Computed values

antifluorite Li₂S (Fm-3m) by DFT-PBEsol → theoretical minimum direct band gap 4.223 eV
Ag1 C1 N1 O1 (R3m), at the lattice parameters of NaNCO by TASK → theoretical minimum direct band gap 3.391 eV
rhombohedral NaN₃, pressure: 5 GPa by mBJ → hole conductivity effective mass (directional harmonic mean) 2.381 m₀
famatinite (Cu₃SbS₄) by DFT-PBE → theoretical electronic band gap 0.00 eV; vs lab value: band gap 0.74 eV (famatinite, 298 K)
Rb1 S2 Y1 (R-3m), under biaxial strain of -1% in the (0001) plane by DFT-PBEsol → elastic constant C33 88.49 GPa, elastic constant C44 29.00 GPa, strain energy 1.720 meV per atom, mean in-plane stress (negative in compression) -1.016 GPa, ν_H 0.249, longitudinal wave speed c_L in a polycrystal 4.822 km s⁻¹
AlHfCN (R3m) by MACE-MPA-0 (machine-learned potential) → lowest Γ-point phonon frequency excluding acoustic modes (imaginary reported as negative) 164.2 cm-1
Ag1 Cl4 Rb3 (Pm-3m) by DFT-PBEsol → conduction-band effective mass 0.39 m₀
c-BN, under biaxial strain of +2% in the (110) plane by DFT-PBEsol → volumetric mass density 3.388 g cm⁻³, average nearest-neighbor distance 1.569 Å, minimum first-shell distance around B 1.569 Å, largest B–ligand distance in the first coordination shell 1.593 Å, (110) out-of-plane strain -0.416 %; vs lab value: unstrained BN (cubic (zincblende), F-43m): density 3.5 g/cm³ (X-ray lattice constant)
antifluorite Mg₂Si, under biaxial strain of -2.4% in the (001) plane by r2SCAN+D3(BJ) → strain energy 11.80 meV per atom, mean in-plane stress (negative in compression) -3.847 GPa
delta-WN (P-6m2) by RPBE+SOC → theoretical electronic band gap 0.00 eV
cubic BP, uniaxial strain ∥ [110]: -1% by PBEsol+D3(BJ) → theoretical minimum direct band gap 3.248 eV; vs lab value: BP (F-43m): smallest direct gap 4.25 eV (film, photo- and electroreflectance)
hexagonal close-packed Os, [0001]–[1-100] shear strain: +0.75% by DFT-PBEsol → λ_ep 0.411, electron mean free path at 300 K 8.660 nm; vs lab value: unstrained Os (P63/mmc): electron–phonon coupling constant 0.39 (by McMillan's formula, from Tc and Debye temperature, mu* = 0.13)
B8 Mg3 Sc1 (P6/mmm) by DFT-PBEsol (remark: doubtful) → elastic constant C12 45.84 GPa
NaAu2 (P6/mmm) by PBE+D3 → volume 18.6 Å^3/atom; vs lab value: NaAu2 (Fd-3m): volume 20.16 Å³/atom (diffraction)
ε-TiH2 (I4/mmm), at 6 GPa by AM05 (remark: doubtful) → average v_F 2.666 10⁵ m/s
NaAlGe (P4/nmm) by PET-MAD-S 1.6 (machine-learned potential) → E_form -0.26 eV/atom
zinc-blende CdS (F-43m) by PBEsol on HSE06 bands+SOC → electron mobility averaged over all directions at 300 K 385.5 cm²/Vs, directionally averaged hole mobility at 300 K 29.29 cm²/Vs; vs lab value: electron mobility 20 cm²/(V s) (sphalerite); CdS (hexagonal, P63mc): hole mobility 50 cm²/(V s) (300 K, highest reported)
Li3Au (Fm-3m) by DFT-PBEsol (remark: without LO-TO splitting) → highest optical phonon frequency at Γ 378 cm-1
hexagonal close-packed Ag, under biaxial strain of -0.5% in the (0001) plane by EAM (force field) → lowest Γ-point phonon frequency excluding acoustic modes (imaginary reported as negative) 77.44 cm-1
Al2 As1 Ga1 P2 (P3m1) by PET-MAD-S 1.6 (machine-learned potential) → volume 21.2 Å^3/atom
Al1 N3 Sc1 Y1 (P3m1) by B3LYP → theoretical electronic band gap 1.83 eV
Be1 Cl2 (P3₁21) by DFT-PBE → volume 21.9 Å^3/atom; vs lab value: Be1 Cl2 (Ibam): volume 22.58 Å³/atom (diffraction)
bcc V by revPBE → DOS within ~0.2 eV of E_F 1.711 states/eV per atom, average v_F 4.086 10⁵ m/s
Al2 Si2 Sr1 (P-3m1) by PET-MAD-S 1.6 (machine-learned potential) → E_form -0.36 eV/atom
ε-ZrH2 (I4/mmm), at 10 GPa by PET-OMAD-S (machine-learned potential) → compression modulus 166 GPa; vs lab value: ZrH2 (body-centred tetragonal, I4/mmm) at ambient pressure: bulk modulus 119 GPa (powder, synchrotron X-ray diffraction in diamond anvil cell)
Ta1 V1 (Pm-3m) by DFT-PBEsol → volumetric mass density 12.54 g cm⁻³, average nearest-neighbor distance 2.712 Å, cell parameter a 3.132 Å, average distance from the V site to its 8 nearest neighbors 2.712 Å
As1 Mg3 Sb1 (C2/m) by DFT-PBEsol → conduction-band effective mass 0.24 m₀
HfPdSi (F-43m) by DFT-PBEsol → orientationally averaged refractive index in the long-wavelength limit 4.185, birefringence Δn (n_e − n_o) 0.000
A15 Nb3Sn (Pm-3n), +1% biaxial strain in the (001) plane by DFT-r2SCAN → volumetric mass density 8.780 g cm⁻³, average nearest-neighbor distance 2.695 Å, minimum first-shell distance around Sn 2.959 Å, largest Sn–ligand distance in the first coordination shell 2.982 Å, (001) out-of-plane strain -1.286 %; vs lab value: unstrained Nb3Sn (Cr3Si type, Pm-3n): density 8.92 g/cm³ (from X-ray cell, X-ray density)
alpha-Sn, under biaxial strain of +1% in the (001) plane by DFT-PBEsol → compression modulus 40 GPa; vs lab value: unstrained Sn (α (diamond cubic), Fd-3m): bulk modulus 42.6 GPa
wurtzite ZnO (P6₃mc), under biaxial strain of -1.6% in the (0001) plane by PET-MAD-S 1.6 (machine-learned potential) → average κ_L at 300 K 55.49 W m⁻¹ K⁻¹, lattice thermal conductivity κ_⊥ (normal to c) at 300 K 49.70 W m⁻¹ K⁻¹, c-axis κ_lat at 300 K 67.07 W m⁻¹ K⁻¹, mean κ_lat of the monoisotopic crystal at T = 300 K 62.96 W m⁻¹ K⁻¹; vs lab value: unstrained ZnO (P63mc): thermal conductivity 60 W/(m K) (ceramic, 298 K, 0.5% porosity), thermal conductivity 54 W/(m K) (single crystal, along c, 300 K); unstrained ZnO (wurtzite, P63mc): thermal conductivity 60 W/(m K) (in the basal plane)
Ca1 Pd2 Si2 (I4/mmm) by DFT-PBEsol (remark: without LO-TO splitting) → highest optical phonon frequency at Γ 380 cm-1